DFT results

With SevenNet-0 (machine-learned potential), we obtain for SnPb<sub>2</sub>O<sub>6</sub> (space group #12) a B<sub>0</sub> of 78 GPa.

Calculations on HfCrC (space group #156) with PET-OMat-S (machine-learned potential) yield a B<sub>0</sub> of 154 GPa.

With MACE-MPA-0 (machine-learned potential), we obtain for Hg<sub>4</sub>Zn<sub>4</sub>S<sub>5</sub>Se<sub>3</sub> (space group #8) a B<sub>0</sub> of 53 GPa.

Calculations on delta-hafnium mononitride with RPBE yield a B<sub>0</sub> of 262 GPa. Experimentally, it has a bulk modulus of 260 GPa.

Calculations on CsCl-type cesium iodide with DFT-PBE yield a B<sub>0</sub> of 10 GPa. Measurements on it find a bulk modulus of 12.5 GPa (piston volume).

With PET-OMAD-S (machine-learned potential), we obtain for CaTiNP (space group R3m) a B<sub>0</sub> of 125 GPa.

With PET-OMat-S (machine-learned potential), we obtain for Fe<sub>3</sub>CoB<sub>4</sub> (space group #20) a B<sub>0</sub> of 255 GPa.

Calculations on Mg<sub>3</sub>SSe<sub>2</sub> (space group #156) with SevenNet-0 (machine-learned potential) yield a B<sub>0</sub> of 48 GPa.

Calculations on GeSSe (space group P3m1) with DFT (LDA) yield a B<sub>0</sub> of 43 GPa.

Calculations on titania(B) with SevenNet-l3i5 (machine-learned potential) yield a B<sub>0</sub> of 174 GPa. As measured, TiO2 (rutile, P42/mnm) has a bulk modulus of 224 GPa.

With AM05, we obtain for copper a B<sub>0</sub> of 174 GPa. When it is measured, the bulk modulus is 140 GPa (293 K, soft).

With DFT-PBE, we obtain for cubic gallium(III) nitride (at 4 GPa) a B<sub>0</sub> of 188 GPa. Experiment gives GaN (wurtzite, P63mc) at ambient pressure a bulk modulus of 210 GPa (Brillouin scattering).

Calculations on CdHgTe<sub>2</sub> (space group #115) with DFT-PBEsol yield a B<sub>0</sub> of 42 GPa.

With DFT-PBEsol, we obtain for B<sub>3</sub>AlP<sub>2</sub>As<sub>2</sub> (space group #8) a B<sub>0</sub> of 119 GPa.

Calculations on MoNiSi<sub>2</sub> (space group #31) with PET-OMat-S (machine-learned potential) yield a B<sub>0</sub> of 190 GPa.

Calculations on zinc difluoride (space group #60) with CHGNet 0.3.0 (machine-learned potential) yield a B<sub>0</sub> of 93 GPa. Measurements on ZnF2 (P42/mnm) find a bulk modulus of 105.2 GPa (adiabatic).